Computed values

Q: What does PBEsol give for B8 BeSe (at 6 GPa)?
A: The hole conductivity effective mass (directional harmonic mean) is 0.391 mₑ.

Q: What does SevenNet-0 (machine-learned potential) give for Tl2Ba3P4 (C2/c)?
A: The incompressibility is 28 GPa.

Task: estimate the LDA result for CrPt5P (P4/mmm) (remark: doubtful).
Answer: magnetocrystalline anisotropy energy (positive for an easy axis) -0.295 meV atom⁻¹ and MAE density (easy axis if positive) -3.266 MJ/m³

Q: What does r2SCAN give for SnZnZr4C2 (P-6m2) (using the Ta4ZnSnC2 cell parameters)?
A: The average nearest-neighbor distance ⟨dNN⟩ is 2.377 angstrom and the average distance from the Zr site to its 3 nearest neighbors is 2.220 angstrom.

As measured, unstrained MnPt (P4/mmm) has a band gap of 0 eV (metallic, no gap).
Q: What does AM05 give for L10 MnPt (biaxial ε∥ = +1%, (100) plane)?
A: The computed bandgap energy is 0.0 eV.

Task: estimate the r2SCAN result for Cu12AgNiGe2 (Imm2) (under biaxial strain of -3.6% in the (001) plane, other dimensions fixed) (remark: doubtful).
Answer: elastic strain energy 39.67 meV atom⁻¹

Task: estimate the PBEsol result for GaAl5Ni6 (Cmmm) (remark: without LO-TO splitting).
Answer: highest-frequency Γ mode without LO–TO splitting 371 cm-1

Q: What does HISS give for Ti6PtIn (Pm-3) (at 1.5 GPa)?
A: The D(E) averaged from about 0.2 eV below to about 0.2 eV above EF is 0.561 states/eV per atom.

Task: estimate the r2SCAN result for GaLuO3 (R3m) (on the lattice of GaInO3).
Answer: hole conductivity effective mass (directional harmonic mean) 1.968 mₑ

Task: estimate the OFR2 result for Ga2PdPtSc2 (P-6m2) (using the Ti2PtPdGa2 cell parameters).
Answer: computed bandgap energy 0.0 eV

Q: What does PBEsol give for Al7CoTa2Ti2 (Imm2) (biaxial ε∥ = -1.5%, (001) plane)?
A: The unit-cell parameter a is 3.848 angstrom, the cell parameter along the b axis is 3.854 angstrom, the c is 24.02 angstrom, the ρ is 6.576 g/cm^3, the average nearest-neighbor distance ⟨dNN⟩ is 2.674 angstrom and the smallest first-neighbour distance of cobalt is 2.577 angstrom.

Task: estimate the rVV10 result for HfCo2Ge2 (I4/mmm).
Answer: mean atomic volume 15 Å³/atom

Task: estimate the EAM (force field) result for AlPt2Ti (P4/mmm) (biaxial ε∥ = -1%, (001) plane) (remark: doubtful: it relaxed to a cell whose proportions differ from the given one's by over 8%; without LO-TO splitting).
Answer: highest-frequency Γ mode without LO–TO splitting 276 cm-1

Q: What does r2SCAN give for HgCd3S4 (Amm2)?
A: The mean atomic volume is 26 Å³/atom.

When unstrained BiTe (Fm-3m) is measured, the volume is 33.85 Å³/atom (diffraction).
Task: estimate the r2SCAN result for BiTe (Fm-3m) (biaxial ε∥ = +0.75%, (001) plane).
Answer: mean atomic volume 34 Å³/atom

When unstrained TaSi2 (CrSi2 type, P6222) is measured, a = 4.783 Å. When unstrained TaSi2 (P6222) is measured, the density is 9.14 g/cm³ (given as specific gravity).
Q: What does r2SCAN give for C40 TaSi2 (biaxial ε∥ = +0.75%, (0001) plane)?
A: The unit-cell parameter a is 4.819 angstrom, the c is 6.539 angstrom, the ρ is 8.982 g/cm^3, the average nearest-neighbor distance ⟨dNN⟩ is 2.567 angstrom, the smallest first-neighbour distance of tantalum is 2.606 angstrom and the longest Ta–neighbour distance in the first coordination sphere is 2.855 angstrom.

Task: estimate the PBEsol result for Al4Cu2Co (C2/m).
Answer: mean atomic volume 13 Å³/atom

Task: estimate the HSE06 result for CdAg2SiS3Te (Cm).
Answer: computed bandgap energy 1.6 eV

Q: What does GFN1-xTB (tight binding) give for TiPt2S2Se4 (P-3m1) (remark: doubtful: it relaxed to a cell whose proportions differ from the given one's by over 8%; without LO-TO splitting)?
A: The highest-frequency Γ mode without LO–TO splitting is 274 cm-1.

Task: estimate the r2SCAN result for AuBSe2 (I-42d).
Answer: mean atomic volume 19 Å³/atom

Task: estimate the PBEsol result for wurtzite CdO (P63mc) (+2% uniaxial strain along [11-20], other dimensions held).
Answer: average nearest-neighbor distance ⟨dNN⟩ 2.204 angstrom, smallest first-neighbour distance of oxygen 2.204 angstrom and longest O–neighbour distance in the first coordination sphere 2.229 angstrom

Task: estimate the TASK result for B7N3As2Sb2 (R3m).
Answer: D(E) averaged from about 0.4 eV below to about 0.4 eV above EF 0.079 states/eV per atom

Q: What does r2SCAN give for delta-VPO5 (under uniaxial strain of +2% in the [001] direction, other dimensions fixed)?
A: The electron effective mass is 2.92 mₑ.

Q: What does r2SCAN give for CoFe6 (R-3m)?
A: The enthalpy of formation is -0.1 eV per atom.

Q: What does r2SCAN give for Au2Ag2Ga (P4/mbm) (-1% uniaxial strain along [110])?
A: The D(E) averaged from about 0.2 eV below to about 0.2 eV above EF is 0.299 states/eV per atom and the tension-positive uniaxial stress is -0.561 GPa.

Task: estimate the HSE03 result for Ru3Cu5Ni4 (P3m1).
Answer: net spin moment 0.7 μB/atom

Q: What does BEEF-vdW give for SrBi3Fe3TiO12 (R3)?
A: The largest local magnetic moment (spin contribution) is 3.960 Bohr magnetons.

Task: estimate the N12 result for Ti2NbSiC4 (P3m1).
Answer: mean atomic volume 12 Å³/atom

Q: What does PBEsol give for CuAl2O4 (P-42m)?
A: The computed bandgap energy is 0.0 eV.

Q: What does MACE-MPA-0 (machine-learned potential) give for Mo2Ta3Nb4 (P-3m1) (using the Nb4W3Mo2 cell parameters)?
A: The incompressibility is 264 GPa.

Task: estimate the PET-MAD-S 1.6 (machine-learned potential) result for GaCu4Y5 (P4/mmm) (-1.2% uniaxial deformation along [001]).
Answer: elastic strain energy 0.729 meV atom⁻¹ and tension-positive uniaxial stress -0.945 GPa

Task: estimate the r2SCAN result for Mo3GeSi5 (I4mm).
Answer: mean atomic volume 14 Å³/atom